Computed values

L21 Ni2MnSi was studied in SevenNet-l3i5 (machine-learned potential) (remark: without LO-TO splitting), where its highest-frequency Γ mode without LO–TO splitting equals 234 cm-1.

Within DFT-HSE06, a sheet of BSb (+3.6% biaxial strain in its plane) is found to have a theoretical minimum direct band gap of 0.688 eV.

Within DFT-PBE, a sheet of ZrHfSe2Te2 (strained +1.2% along both in-plane axes) is found to have an E_strained − E_unstrained of 2.358 meV per atom and a mean in-plane 2D stress (positive = tensile) of 0.694 N/m.

Within DFT-r2SCAN, SiGe5N8 (space group Pm) (+1.5% biaxial strain in the (010) plane) is found to have a unit-cell edge length a of 8.088 Å, a lattice constant b of 3.033 Å, a c-axis lattice parameter of 8.104 Å, a ρ_calc of 4.849 g cm⁻³, an average nearest-neighbour interatomic distance of 1.816 Å and a shortest Si–neighbor distance in the first coordination shell of 1.754 Å.

ZrBa2GeO6 (space group #38) (in the unit cell of Pb2ZrGeO6) was studied in r2SCAN+rVV10, where its theoretical E_g equals 3.4 eV.

Within DFT-PBEsol, SnInAg6 (space group #123) (biaxial ε_∥ = -3%, (001) plane) (remark: doubtful) is found to have an E_strained − E_unstrained of 8.709 meV per atom.

Sn2Ge5Pb (space group #156) was studied in PET-OMat-S (machine-learned potential), where its V/N equals 29 Å^3/atom.

Experiment gives Co0.75Mn0.25 (alloy, Fm-3m) an ordered moment of 0.6 μB (for Co, average moment). Within TPSS, Co3Mn (space group Pm-3m) is found to have a mean density of states in a window of roughly ±0.2 eV centred on E_F of 1.319 states/eV per atom, a ⟨v_F⟩ of 2.784 10⁵ m/s, a spin polarization P close to the Fermi level of 43.30 % and a maximum spin magnetic moment on a single atom of 2.281 Bohr magnetons.

Al2Ru (space group #139) was studied in DFT-r2SCAN, where its VRH shear modulus G equals 136.9 GPa, its Young's modulus (Voigt–Reuss–Hill average) equals 329.4 GPa, its C11 equals 325.6 GPa, its C12 equals 116.2 GPa, its C13 equals 119.5 GPa and its C33 equals 301.5 GPa.

CoK2I4 (space group #11) (+1.6% equibiaxial strain in (001), other strain components zero) was studied in DFT-PBEsol, where its average nearest-neighbour interatomic distance equals 2.826 Å, its shortest Co–neighbor distance in the first coordination shell equals 2.538 Å and its longest center-to-vertex distance in the Co coordination polyhedron equals 2.545 Å.

Within DFT-PBEsol, CuY2TlS4 (space group #63) is found to have an electron effective mass of 0.58 m_e.

ordered Ga0.5Al1.5O3 (space group #148) was studied in DFT-PBEsol (remark: without LO-TO splitting), where its highest-frequency Γ mode without LO–TO splitting equals 705 cm-1.

ReMoS4 (space group #187) was studied in DFT-r2SCAN (remark: doubtful: it includes the strain energy of another functional's geometry), where its formation energy equals -0.6 eV/atom.

Ti2AgCu (space group P4mm) was studied in EAM (force field) (remark: doubtful: it relaxed to a cell whose proportions differ from the given one's by over 8%), where its lowest optical-branch frequency at the BZ center (negative for an imaginary mode) equals 128.7 cm-1.

Within rSCAN, ordered In0.5Al0.5Sb (space group #160) (remark: doubtful: it includes the strain energy of another functional's geometry) is found to have a formation energy of -0.2 eV/atom.

Within DFT (LDA), ZnCd2MgS4 (space group #6) is found to have an electron effective mass of 0.16 m_e.

Within DFT-PBE, TaNbO5 (space group Pm) (+1% biaxial strain in the (001) plane) (remark: doubtful) is found to have an electron effective mass of 0.44 m_e.

Within DFT-PBE, InCo2Sb (space group #4) is found to have an average Co-site bond length (7 nearest neighbors) of 2.649 Å.

A sheet of Sc6SSe4Te4 was studied in DFT (LDA) (remark: doubtful), where its electron affinity equals 5.2 eV.

Within revPBE, InLi3 (space group #225) (in the unit cell of Li3Hg) (remark: without LO-TO splitting) is found to have a highest-frequency Γ mode without LO–TO splitting of 407 cm-1.

hcp Cu was studied in DFT-PBEsol (remark: without LO-TO splitting), where its highest-frequency Γ mode without LO–TO splitting equals 254 cm-1.

Within DFT-PBEsol, Co3Pt4Fe (space group #115) (biaxial ε_∥ = +0.75%, (001) plane) is found to have a unit-cell edge length a of 3.769 Å, a c-axis lattice parameter of 7.379 Å, a ρ_calc of 16.05 g cm⁻³, an average nearest-neighbour interatomic distance of 2.578 Å, a shortest Co–neighbor distance in the first coordination shell of 2.542 Å and a longest center-to-vertex distance in the Co coordination polyhedron of 2.715 Å.

Within DFT-PBE, Si3CGe2 (space group #44) is found to have a unit-cell edge length a of 3.640 Å, a lattice constant b of 11.03 Å, a c-axis lattice parameter of 5.208 Å, a ρ_calc of 3.837 g cm⁻³, an average nearest-neighbour interatomic distance of 2.095 Å and a shortest Ge–neighbor distance in the first coordination shell of 2.373 Å.

Experiment gives unstrained LaAgSb2 (P4/nmm) a band gap of 0 eV (a metal, no gap). Within DFT-PBEsol, LaAgSb2 (space group P4/nmm) (+1.2% biaxial strain in the (100) plane) is found to have a theoretical E_g of 0.0 eV.